Calculations on In2GaP3 [I-4m2, No. 119] with HSE yield a calculated lowest direct bandgap of 1.630 eV. With GW (G₀W₀@r2SCAN), we obtain for Cs2SF4Cl2 [I4/m] a calculated lowest direct bandgap of 4.656 eV. With HSE12s, we obtain for Sc3InN4 [Pm-3m] (at 7.5 GPa) a calculated lowest direct bandgap of 1.933 eV. With r2SCAN0, we obtain for Sc2SSe2 [Immm] (-1.5% biaxial strain in the (001) plane) a calculated lowest direct bandgap of 2.694 eV. Calculations on Hg2AgInSe4 [I-42m, No. 121] with HSE yield a calculated lowest direct bandgap of 0.339 eV. With HSE12s, we obtain for PtSeS [P2/m, No. 10] a calculated lowest direct bandgap of 1.362 eV. Calculations on Sr2IrH5 [I4mm, No. 107] (+1.2% uniaxial strain parallel to [001]) with evGW@r2SCAN yield a calculated lowest direct bandgap of 1.869 eV. With r²SCAN, we obtain for Ta2O5 [Cmmm, No. 65] ((010) in-plane biaxial strain of +0.8%) a calculated lowest direct bandgap of 3.201 eV. When unstrained Ta2O5 (Amm2) is measured, the band gap is 4.0 eV (powder, diffuse reflectance). Calculations on β-Al2TiO5 [Cmcm, No. 63] (+1% uniaxial strain parallel to [001]) with HSE yield a calculated lowest direct bandgap of 5.030 eV. With TASK, we obtain for YSc2InN4 [Pmmm] a calculated lowest direct bandgap of 1.562 eV. Calculations on AlBAs2 [P-4m2, No. 115] with GGA-PBEsol yield a calculated lowest direct bandgap of 0.582 eV. Calculations on SbBr3 [P-1, No. 2] with evGW0@r2SCAN yield a calculated lowest direct bandgap of 3.403 eV. With HISS, we obtain for FrRbAg2Te2 [P-3m1, No. 164] (pressure: 4.5 GPa) a calculated lowest direct bandgap of 1.936 eV. With vdW-DF-cx, we obtain for vacancy-ordered double perovskite Rb2SnCl6 [Fm-3m, No. 225] (+2% strain along [001], no Poisson relaxation) a calculated lowest direct bandgap of 2.484 eV. Measurements on unstrained Rb2SnCl6 (Fm-3m) find an optical gap of 4.42 eV (powder, diffuse reflectance). With DD-PBE0, we obtain for Tl2SrPbBr6 [R3, No. 146] a calculated lowest direct bandgap of 5.159 eV. Calculations on MgInAlSe4 [I-4] with WC yield a calculated lowest direct bandgap of 1.805 eV. With DFT-LDA, we obtain for ordered Sc0.25Al0.75N [P3m1, No. 156] ((0001) in-plane biaxial strain of +1%) a calculated lowest direct bandgap of 3.040 eV. Calculations on HfZrPtSe6 [P3m1, No. 156] ((0001) in-plane biaxial strain of +1%) with HSE yield a calculated lowest direct bandgap of 1.317 eV. Calculations on MgCd4Te5 [R3m] (+0.75% uniaxial strain along [1-100]) with r2SCAN+rVV10 yield a calculated lowest direct bandgap of 1.376 eV. With PBEsol+D3(BJ)+SOC, we obtain for ordered Al0.25Ga0.75P0.5As0.5 [P3m1, No. 156] (pressure: 4 GPa) a calculated lowest direct bandgap of 0.897 eV. Calculations on Ga2Al2BP5 [R3m] (on the lattice of Ga2Al2BAs5) with HSE yield a calculated lowest direct bandgap of 1.344 eV. With HSE, we obtain for ordered Cd0.75Zn0.25O [Pm, No. 6] a calculated lowest direct bandgap of 1.078 eV. When Cd0.75Zn0.25O (alloy, Fm-3m) is measured, the optical gap is 2.8 eV. With SCAN, we obtain for ordered Sn0.25Ge0.125Si0.625 [P-42m, No. 111] (+3% uniaxial strain parallel to [110]) a calculated lowest direct bandgap of 0.322 eV. With HSEsol, we obtain for ordered Hf0.25Zr0.5Ti0.25O2 [I-42m, No. 121] a calculated lowest direct bandgap of 5.342 eV. With CAM-B3LYP, we obtain for Mg4Zn2S3Se3 [P3m1, No. 156] a calculated lowest direct bandgap of 5.955 eV. With r2SCANh, we obtain for zinc-blende AlP ((111) in-plane biaxial strain of -0.8%) a calculated lowest direct bandgap of 4.500 eV. Experimentally, unstrained AlP (cubic, F-43m) has a smallest direct gap of 3.6 eV (4.2 K, at Γ point). Calculations on Ba2AlNbO6 [Fm-3m, No. 225] (+2.4% uniaxial strain parallel to [111]) with r²SCAN yield a calculated lowest direct bandgap of 3.378 eV. Calculations on Cu2MgGeS2Te2 [Fmm2, No. 42] (at the lattice parameters of Cu2CdGeS2Te2) with DFT-LDA (remark: doubtful: the gap is so narrow that the bands may be crossed or inverted) yield a calculated lowest direct bandgap of 0.091 eV. Calculations on Ag2BiSbSe4 [P2/m, No. 10] with r2SCAN+D3(BJ) (remark: doubtful: the gap is so narrow that the bands may be crossed or inverted) yield a calculated lowest direct bandgap of 0.881 eV. Calculations on InAl2As3 [Imm2, No. 44] ((001) in-plane biaxial strain of -3.6%) with HSE yield a calculated lowest direct bandgap of 2.024 eV, a strain energy per atom of 22.99 meV atom⁻¹ and a mean in-plane normal stress in the tension-positive convention of -4.309 GPa. Calculations on In7AlAs8 [R3m] with HSE yield a calculated lowest direct bandgap of 0.567 eV. With GGA-PBEsol, we obtain for Cs3AuBr2 [I4/mmm, No. 139] (at the lattice parameters of Cs3AuI2) a calculated lowest direct bandgap of 2.860 eV.